Computed values

According to DFT (PBEsol), InSb (C2/m) has a volume per atom of 26 Å3/atom. Experimentally, InSb (F-43m) has a volume of 33.98 Å³/atom (diffraction).
At the DFT (r2SCAN) level, H₄PbAsCl₃ (R3, no. 146) shows a volume per atom of 20 Å3/atom.
According to PET-OMat-S (machine-learned potential), Ta$_3$Pd (Cmmm) (under 8 GPa pressure) has a volume per atom of 17 Å3/atom.
At the rVV10 level, C$_{10}$H$_5$ClF$_2$N$_2$OS (P-1) shows a volume per atom of 12 Å3/atom. In the lab, it shows a volume of 12.41 Å³/atom (296 K, diffraction).
At the rMS-RPBEl level, Pd$_2$Sn$_3$ (P6$_3$/mmc) shows a volume per atom of 21 Å3/atom.
According to LDA+SOC, CsUO$_3$Br (P2$_1$/m) ([010] axis strained uniaxially by +3%) has a volume per atom of 22 Å3/atom.
According to PET-OMat-S (machine-learned potential), Cr3Si-type Nb$_3$Si (-0.75% biaxial strain parallel to (001)) has a volume per atom of 17 Å3/atom. When unstrained Nb3Si (Pm-3m) is measured, the volume is 18.79 Å³/atom (diffraction).
At the DFT (r2SCAN) level, Cu$_2$CdGeSe$_2$Te$_2$ (Fmm2) ([100] axis strained uniaxially by -2.4%) shows a volume per atom of 26 Å3/atom.
At the DFT (PBEsol) level, PtZnPb2O6 (R3) (R3 order with 74% unlike pairs) shows a volume per atom of 15 Å3/atom.
At the PET-OMat-S (machine-learned potential) level, YCr$_3$Ni$_2$ (P6/mmm) shows a volume per atom of 14 Å3/atom.
At the rev-vdW-DF2 level, ZrTi$_3$Se$_{12}$ (Cm) ([100] axis strained uniaxially by -0.5%) shows a volume per atom of 22 Å3/atom.
At the r2SCAN+D3(BJ) level, C$_3$S$_8$ (P-1) (under 4.5 GPa pressure) shows a volume per atom of 17 Å3/atom. Experiment gives C3S8 (P-1) at ambient pressure a volume of 20.98 Å³/atom (diffraction).
According to DFT (r2SCAN), Nb$_3$Si$_5$C$_8$ (P3m1) (under 9 GPa pressure) has a volume per atom of 11 Å3/atom.
According to DFT (r2SCAN), Cu$_3$AgAl$_3$ (P1) (ordered P1 structure with 50% unlike-atom pairs) has a volume per atom of 14 Å3/atom.
According to PET-OMAD-S (machine-learned potential), SrPtSbAs (P-1) has a volume per atom of 24 Å3/atom.
According to HISS, Mn$_7$CuO$_8$ (P4/mmm) (remark: not the ground state) has a volume per atom of 11 Å3/atom.
According to r2SCAN+D3(BJ), C$_4$H$_{12}$Cl$_2$PtS$_2$ (P2$_1$/c) (under 1 GPa pressure) has a volume per atom of 11 Å3/atom.
At the MACE-MPA-0 (machine-learned potential) level, TiMnCoGa (F-43m) (-2.4% biaxial strain parallel to (001)) shows a volume per atom of 13 Å3/atom.
At the hybrid DFT (HSE06) level, AlMo (C2/m) shows a volume per atom of 15 Å3/atom.
At the DFT (PBEsol) level, Ti$_4$IrNi$_3$ (R-3m) (-1.6% biaxial strain parallel to (0001)) shows a volume per atom of 13 Å3/atom.
At the r2SCAN-L level, YSc$_2$InC (P4/mmm) shows a volume per atom of 20 Å3/atom.
At the hybrid DFT (HSE06) level, TaNb3C2N2 (P3m1) shows a volume per atom of 11 Å3/atom.
According to DFT (r2SCAN), TiAu$_2$In (P4/mmm) has a volume per atom of 18 Å3/atom. In the lab, TiAu2In (Fm-3m) shows a volume of 17.38 Å³/atom (diffraction).
At the DFT (r2SCAN) level, Hg$_3$Bi$_3$Te$_5$Se (Cm) (remark: doubtful: the cells may differ in a second way, such as a distortion that only some of them made, so their differences needn't come from the stated change) shows a volume per atom of 32 Å3/atom.
At the rev-vdW-DF2 level, SnV2S5Te (P3m1) (+0.5% biaxial strain in the (0001) plane) shows a volume per atom of 20 Å3/atom.
According to DFT (PBEsol), tetragonal SrSnO$_3$ (I4/mcm) (+3% biaxial strain parallel to (001)) has a volume per atom of 14 Å3/atom. As measured, unstrained SrSnO3 (Pnma) has a volume of 13.13 Å³/atom (diffraction).
At the r2SCAN+D3(BJ) level, Hf3Zr2VN6 (P3m1) (-1% biaxial strain in the (0001) plane) shows a volume per atom of 11 Å3/atom.
According to MACE-MPA-0 (machine-learned potential), Na$_2$InFeO$_4$ (P2/m) has a volume per atom of 12 Å3/atom.
According to DFT (PBEsol), LiRu$_3$C (Pm-3m) has a volume per atom of 12 Å3/atom.
At the HSE12 level, RbScTe2 (R-3m) shows a volume per atom of 34 Å3/atom.
At the DFT (PBEsol) level, Ti$_2$Ta$_2$Nb$_2$C$_3$ (C2/m) ([100] axis strained uniaxially by +1.5%) shows a volume per atom of 13 Å3/atom.
At the SevenNet-l3i5 (machine-learned potential) level, PdAu$_4$Ag$_3$ (I4/mmm) (+2.4% biaxial strain parallel to (001)) shows a volume per atom of 18 Å3/atom.